Computed values

We ran DFT-r2SCAN on orthoferrite FeYO3 and found that its formation energy is -2.81 eV/atom.
When rock-salt SmS (valence configuration includes 4f) is calculated with PBE0, the calculated least direct gap is 0.86 eV. In experiments on it, the smallest direct gap is 0.4 eV (black (divalent) phase, single crystal, 295 K, reflectivity with Kramers-Kronig transformation).
We ran DFT-PBE on CuBaSF (P4/nmm) and found that its lattice constant a is 4.122 Å and its lattice constant c is 9.106 Å. In the lab, it shows a = 4.123, c = 9.033 Å.
We ran PBE0 on YAG (Y3Al5O12) (Ia-3d) (on the r2SCAN structure) and found that its calculated least direct gap is 7.01 eV. In experiments on Y3Al5O12 (Ia-3d), the band gap is 8.0 eV.
We ran r²SCAN-L on skutterudite CoAs3 and found that its formation energy is -0.28 eV/atom.
When ZnEu2Ge2OS6 (P-42_1m) is calculated with r²SCAN0, the volume is 22.7 Å³/atom.
When ZnCaOS (P6_3mc) is calculated with HSE06+D3, the lattice constant a is 3.711 Å and the lattice constant c is 11.234 Å. Measurements on it find a = 3.755 Å (hexagonal).
When γ-Ni2SiO4 is calculated with DFT-r2SCAN, the isotropic shear modulus is 107 GPa, the isotropic Young's modulus is 277 GPa, the isotropic Poisson's ratio is 0.296, the elastic constant C11 is 375 GPa, the elastic constant C12 is 152 GPa and the elastic constant C13 is 152 GPa. Measurements on it find a shear modulus of 106 GPa (spinel, single crystal, 298 K), a C11 of 366 GPa (spinel, single crystal, 298 K) and a C12 of 155 GPa (single crystal, 293 K, Brillouin spectroscopy). Measurements on Ni2SiO4 (olivine, Pnma) find a Poisson's ratio of 0.29 (single crystal, 298 K, Hill average of single-crystal constants, Brillouin scattering).